Computed values

Ti2MoIr (Fm-3m); PBEsol (remark: without LO-TO splitting); ω_max(Γ): 280 cm⁻¹
Pb2SSe (C2/m); HSE12s; computed electronic band gap: 0.72 eV; vs observed: PbS0.5Se0.5 (alloy, Fm-3m): band gap 0.33 eV (300 K)